According to DFT (r2SCAN), CN (Pnnm) (+0.8% equibiaxial strain in (010)) has a volume of 6.2 Å³/atom. According to DFT-PBEsol, γ′-Co3Ta (+0.8% equibiaxial strain in (111)) has a density of states within about 0.2 eV of the Fermi energy of 0.995 states/eV per atom, an avg. Fermi velocity vF of 2.507 10⁵ m/s, a total energy per atom referenced to zero strain of 2.727 meV per atom and an average in-plane normal stress (+ tensile, − compressive) of 4.572 GPa. According to DFT-PBEsol, GaAl5N6 (P3m1) (-3% uniaxial strain along [0001]) has a volume of 10.4 Å³/atom. According to SOGGA, CdCsLiSeTe (C222_1) has a calculated band gap Eg of 1.63 eV. According to PBE0+SOC, Au2MgSiTe4 (I-4) has a calculated minimum direct band gap of 1.345 eV. At the DFT-PBEsol level, Br2Cl4Fr2NaSc (I4/mmm) (remark: without LO-TO splitting) shows a top zone-centre optical mode of 293 1/cm. At the MACE-MPA-0 (machine-learned potential) level, Ba2InNSr (P4/mmm) (remark: without LO-TO splitting) shows a top zone-centre optical mode of 190 1/cm. According to DFT-PBEsol, AlNbO6Sr2 (Fm-3m) (-0.5% equibiaxial strain in (110)) (remark: without LO-TO splitting) has a top zone-centre optical mode of 847 1/cm. According to DFT (r2SCAN), Mn2Fe3 (C2/m) (remark: doubtful: the run may have ended in a false, metastable or unconverged electronic or spin state) has a density of states within about 0.2 eV of the Fermi energy of 0.841 states/eV per atom, an electron spin polarization in an energy window around EF of 51.33 % and a largest local spin magnetic moment μ_spin of 2.523 μB. In experiments on O4ScV (I41/amd), the optical gap is 3.49 eV (77 K, lowest band of the luminescence excitation spectrum). At the DFT (r2SCAN) level, O4ScV (Cmcm) shows a calculated band gap Eg of 3.44 eV. At the evGW0@r2SCAN level, AlCl6Cs2Li (Fm-3m) (under 0.5 GPa pressure) shows a calculated band gap Eg of 7.20 eV. According to MACE-MPA-0 (machine-learned potential), Ag5Ni (Cmmm) has a lowest q = 0 optical phonon frequency ν_opt (minus sign if imaginary) of 86.49 1/cm. In experiments on unstrained Al2Pt (Fm-3m), the volume is 17.20 Å³/atom (diffraction). According to PET-OMAD-S (machine-learned potential), fluorite-type Al2Pt (Fm-3m) (-3.6% axial strain in the [001] direction) has a volume of 16.9 Å³/atom. At the mBEEF level, HgTe3Zn2 (I2_12_12_1) shows a density of states within about 0.4 eV of the Fermi energy of 0.054 states/eV per atom. At the DFT-PBEsol level, Al2C (P6_3/mmc) shows a lowest q = 0 optical phonon frequency ν_opt (minus sign if imaginary) of 73.27 1/cm. At the DFT (r2SCAN) level, I4PbRb2 (C2/m) (remark: without LO-TO splitting) shows a top zone-centre optical mode of 97 1/cm.